DFT results

formula; space group; case; observed; functional; remark; theoretical band gap [eV]
Nb2MoS6; -; free-standing 2D crystal; -; DFT-HSE06; -; 0.00
Ti5Ta4Pt; P4/mmm; -; -; DFT-HSE06; -; 0.00
Lu3Si7; #65; -; -; DFT-PBEsol; -; 0.00
tetragonal BaWO4; -; -2.25% biaxial strain in (001), no Poisson relaxation; -; HSE06@PBE; -; 6.49
In6AlGaAs8; #38; -; -; DFT-PBEsol; -; 0.00
Pb2ZnGe2O7; #113; pressure: 9 GPa; -; DD-RSH-CAM; -; 4.21
Fe2CoPt; #139; -; -; WC; -; 0.00
Cs4AsI; #166; -; -; SOGGA11; -; 0.83
SnZn2F6; #189; -; -; HSE06@PBE; -; 4.06
Ga2TeSe; #187; -; GaTe0.5Se0.5 (alloy, monoclinic, C2/m): band gap = 1.8 eV (nanostructure, photoluminescence); GW (G0W0 from r2SCAN); -; 1.35
Pb2AuCuS2F2; #115; -; -; HSE12; -; 2.08
HfMo6P4; P-6m2; at 1.5 GPa; -; HSEsol; -; 0.00
Na2PtS2; #71; [010] axis strained uniaxially by +1.6%; -; DD-r2SCANH; -; 2.04
Na3SbSe4; #217; cell parameters taken from Na3SbS4; -; DFT-r2SCAN; -; 1.24
Mg3FeO4; Cmmm; -; -; DFT-r2SCAN; not the ground state; 0.93
Ca3SiO; Imma; -1% uniaxial strain along [100]; unstrained Ca3SiO (Imma): band gap = 0.87 eV (powder, diffuse reflectance); DFT-PBEsol; -; 0.00
Cs2TlCrF6; #225; -; -; PBEsol+SOC; -; 1.85
V2GaC; #194; (0001) plane strained biaxially by +1%; -; PBEsol+DMFT; -; 0.00
Pb; #139; -; Pb (Fm-3m): band gap = 0 eV (a metal, no gap); HSEsol; -; 0.00
Rb2NiF4; I4/mmm; spins parallel; -; DFT-HSE06; -; 5.41
Sn3S4Se2; -; free-standing 2D crystal; -; DFT-PBEsol; -; 0.93
Mg4CuPdGe2; #187; [1-100] axis strained uniaxially by +2%; -; SCAN; -; 0.00
LaMoSbO6; P312; -; -; DFT-HSE06; -; 1.49
VNbCN; #12; pressure: 9 GPa; -; PBEsol+DMFT; -; 0.00